Simulation summary

| crystal | symmetry | case | experiment | method | remark | result |
|---|---|---|---|---|---|---|
| Lu17Al6WO36 | P1 | (1-10) surface | - | r2SCAN | - | surface energy 1.47 J/m2 |
| Lu2AuHg | Fm-3m | (110) surface | - | the study of adsorption in BEEF-vdW (on RPBE's structures) | - | spread of the adsorption energy of H over BEEF-vdW's ensemble 0.09 eV; spread of the adsorption energy of CO over BEEF-vdW's ensemble 0.20 eV; spread of the adsorption energy of H less that of CO over BEEF-vdW's ensemble 0.14 eV |
| Dy<sub>2</sub>Re<sub>2</sub>Si<sub>2</sub>B | C2/m | - | - | r2SCAN | - | formation energy -0.69 eV/atom |
| Sc6Zr2O | C2/m | compare: mixture | - | LDA against the same mixture relaxed again | - | energy in LDA above the mixture of its competing phases 11 meV per atom |
| Hg2Si2Sb3P | C2 | - | - | HSE06 | - | calculated band gap 0.41 eV |
| V-W-Re compound V<sub>2</sub>WRe | Fm-3m | - | - | r2SCAN | - | net magnetic moment 0.00 μB/atom |
| neptunium titanium oxide (NpTi<sub>2</sub>O<sub>6</sub>) | C2/m | - | - | r2SCAN | - | formation energy -3.46 eV/atom |
| holmium iridium germanide (Ho<sub>2</sub>IrGe) | Amm2 | - | - | r2SCAN | 4f levels left out | calculated band gap 0.00 eV |
| calcium neodymium telluride (CaNd<sub>2</sub>Te<sub>4</sub>) | I-42d | (110) surface plane | - | r2SCAN | - | adsorption energy of whole H2 in r2SCAN -0.14 eV |
| TmCoSi | P4/nmm | - | - | r2SCAN | - | density 8.55 g/cm³; energy above competing phases -30 meV/atom; states at Fermi level 0.50 per eV per atom |
| Be<sub>2</sub>SnSiAs<sub>4</sub> | I-4 | Si-site Mn | - | r2SCAN, against HSE06's band edges | - | defect's donor level, below the conduction-band bottom 1.31 eV; defect's acceptor level, above the valence-band top 0.39 eV; defect's deepest level, from the nearer band edge 0.39 eV; peak of the defect's emission 0.75 eV; defect's classical barrier to capture 0.78 eV |
| Mg2SnGeN4 | Pmn21 | interstitial Al | - | the study of a defect (r2SCAN, against HSE06's band edges, with one trapped carrier's self-interaction removed) | - | defect's formation energy in mid-gap, under the growth that favours it 4.36 eV; interstitial's formation energy in mid-gap, from its element 1.45 eV |
| Mg<sub>2</sub>ScSbO<sub>6</sub> | R3 | - | - | r2SCAN | - | volume 11.0 Å³/atom |
| silver chromium oxide (AgCr<sub>3</sub>O<sub>8</sub>) | C2/m | (001) surface plane, atoms: as cut | - | HSE06, as a correction to r2SCAN+rVV10 | - | ionisation energy by HSE06 6.00 eV; electron affinity by HSE06 3.70 eV |
| Ag2GeTeS2 | Imm2 | - | - | r2SCAN | - | volume 25.3 Å³/atom |
| NaCl-type indium monoarsenide | - | - | InAs (F-43m): formation enthalpy -13.5 kcal/mol (298 K) | r2SCAN+rVV10 | - | formation energy -0.16 eV/atom |
| Bi<sub>4</sub>SbSi<sub>5</sub>O<sub>18</sub> | Pm | - | - | HSE06 | - | formation energy -2.08 eV/atom |
| silicon(IV) sulfide (SiS<sub>2</sub>) | P2<sub>1</sub>/c | - | - | HSE06 | - | calculated least direct gap 4.17 eV |
| Y2N | R-3m | - | - | r2SCAN | - | volume 21.2 Å³/atom |
| sodium silver sulfide (Na<sub>3</sub>AgS<sub>2</sub>) | Ibam | - | - | DD-r2SCANH with spin-orbit coupling | - | excess of the least direct gap over the band gap by DD-r2SCANH 0.31 eV |
| mercury cadmium beryllium oxide (HgCd<sub>15</sub>Be<sub>8</sub>O<sub>24</sub>) | P1 | - | - | r2SCANh | - | calculated band gap 1.77 eV |
| zirconium monoboride (ZrB) | Cmcm | - | - | r2SCAN | the magnetic order is undecided | largest atomic moment 0.09 μB; magnetisation 0.10 T; size of the spin polarisation at Fermi level 33 %; lead of parallel spins over the best other order 3 meV per magnetic atom |
| Fe3P | I-4 | - | bulk modulus 159 GPa (tetragonal schreibersite, powder, 300 K, synchrotron X-ray diffraction in diamond anvil cell) | r2SCAN | - | bulk modulus 178 GPa |
| YbPtSb | F-43m | (210) surface | - | r2SCAN+rVV10 | - | surface energy 1.35 J/m2 |
| Cu<sub>2</sub>In<sub>2</sub>SeS<sub>3</sub> | C2 | Ni in an interstitial position | - | the study of a defect (r2SCAN, against HSE06's band edges) | - | defect's formation energy in mid-gap, under the growth that favours it 1.39 eV; interstitial's formation energy in mid-gap, from its element 1.32 eV |
| Ta-Nb-Au compound TaNb<sub>2</sub>Au | Cmmm | (112) surface plane | - | r2SCAN | - | work function 4.55 eV |
| copper zinc zirconium telluride (CuZnZrTe<sub>3</sub>) | C2/m | (20-1) surface plane | - | r2SCAN+rVV10 | - | surface energy 0.31 J/m2 |
| Sc<sub>3</sub>GeN<sub>2</sub> | P6<sub>3</sub>/mmc | - | - | HSE06 | - | calculated band gap 0.00 eV |
| Gd3AlC | Pm-3m | - | - | r2SCAN | - | net magnetic moment 0.00 μB/atom |
| Ca-Pd compound CaPd<sub>5</sub> | P6/mmm | - | volume 16.15 Å³/atom (diffraction) | r2SCAN | - | volume 17.9 Å³/atom |
| scandium telluride (Sc<sub>5</sub>Te<sub>3</sub>) | Pnma | (100) surface plane | - | r2SCAN | - | surface energy 0.82 J/m2 |
| Cr-Al compound CrAl<sub>3</sub> | I4/mmm | N in an interstitial position | - | r2SCAN | - | binding energy of one added N atom -0.20 eV; volume that one added N atom takes up 6.1 Å³; change of the cell's net moment with one N atom added 0.69 μB |